Simulation summary

RS-DDH predicts that AlF6NiTl (P312, trigonal) (+1.2% biaxial strain in the (0001) plane) has a max. atomic spin moment ms of 1.820 Bohr magnetons. AM05 predicts that NaFeH3 (P63/mmc) (spins up-down-up-down) has a max. atomic spin moment ms of 0.000 Bohr magnetons. mTASK gives CeRbS2 (R-3m, rhombohedral) (+2.25% shear strain between [11-20] and [0001]) a max. atomic spin moment ms of 0.992 Bohr magnetons. SOGGA gives Na3O4Pu (Fmmm, orthorhombic) (+1.2% biaxial strain in the (001) plane) a max. atomic spin moment ms of 3.302 Bohr magnetons. DFT-PBEsol gives NdO3V (Pm-3m, cubic) (remark: doubtful) a max. atomic spin moment ms of 3.169 Bohr magnetons. mBEEF predicts that vanadium(IV) oxide (Cmcm, orthorhombic) (+2.25% biaxial strain in the (001) plane) has a max. atomic spin moment ms of 1.825 Bohr magnetons. rMS-RPBEl predicts that BiMn2Na3O6 (C2, monoclinic) has a max. atomic spin moment ms of 3.614 Bohr magnetons. MGGAC gives O4UY (P4/mmm, tetragonal) (+0.8% biaxial strain in the (001) plane) a max. atomic spin moment ms of 1.147 Bohr magnetons. PBEsol+U gives defect chalcopyrite cobalt thiogallate (spins up-up-down) a max. atomic spin moment ms of 2.328 Bohr magnetons and an E − E(parallel-spin start) of -3.223 meV per Co atom. DFT-r2SCAN predicts that B2O6SnV (R-3, rhombohedral) has a max. atomic spin moment ms of 1.063 Bohr magnetons. B3PW91 gives ClGdS (P4/nmm, tetragonal) a max. atomic spin moment ms of 6.854 Bohr magnetons. DFT-PBEsol gives manganic fluoride (C2/c, monoclinic) (spins up-up-down-down) a max. atomic spin moment ms of 3.598 Bohr magnetons and a relative total energy (ferromagnetic start = 0) of 73.20 meV per Mn atom. Measurements on MnF3 (monoclinic, C2/c) find an ordered moment of 4 μB (for Mn, 4.2 K). PBEsol+U predicts that K2MnS2 (Ibam, orthorhombic) (+1.5% uniaxial strain along [100]) has a max. atomic spin moment ms of 4.494 Bohr magnetons. In experiments on unstrained K2MnS2 (orthorhombic K2MnS2 type, Ibam), the ordered moment is 2.279 μB (single crystal, for Mn, 4 K, single-crystal neutron diffraction). DFT-HSE06 gives BiO6OsSr2 (R-3, rhombohedral) a max. atomic spin moment ms of 2.229 Bohr magnetons. DFT-HSE06 gives C12H20CoN2O12 (C2/m, monoclinic) (at 1 GPa) a max. atomic spin moment ms of 2.764 Bohr magnetons. DFT (LDA) predicts that MnS2Zn (P3m1, trigonal) (spins alternating (10-10) planes) has a max. atomic spin moment ms of 3.917 Bohr magnetons. DFT-PBEsol predicts that OPu (R-3m, rhombohedral) (+2.4% uniaxial strain along [1-100], other dimensions held) has a max. atomic spin moment ms of 4.264 Bohr magnetons and a uniaxial stress (tension positive) of 6.531 GPa. DFT-HSE06 predicts that MnS4Y2 (Fd-3m, cubic) has a max. atomic spin moment ms of 4.295 Bohr magnetons. rSCAN predicts that MnN2O2 (P-3m1, trigonal) has a max. atomic spin moment ms of 2.968 Bohr magnetons. OFR2 gives nickel(III) phosphate (I41md, tetragonal) a max. atomic spin moment ms of 0.878 Bohr magnetons. DFT-PBEsol predicts that A15 vanadium-gallium (spins ferromagnetic) (remark: doubtful) has a max. atomic spin moment ms of 0.001 Bohr magnetons and a spin polarization near EF of -1.94 %. MVS gives Ni2SiO4 (Fd-3m) (-0.5% uniaxial strain along [111]) a max. atomic spin moment ms of 1.673 Bohr magnetons. When unstrained Ni2SiO4 (Pnma) is measured, the ordered moment is 2.08 μB (for Ni, 2 K, neutron powder diffraction). DFT-r2SCAN gives kaliochalcite (Cu2H3KO10S2) a max. atomic spin moment ms of 0.706 Bohr magnetons. DFT-r2SCAN gives AgMnO5P (P-1, triclinic) a max. atomic spin moment ms of 2.704 Bohr magnetons.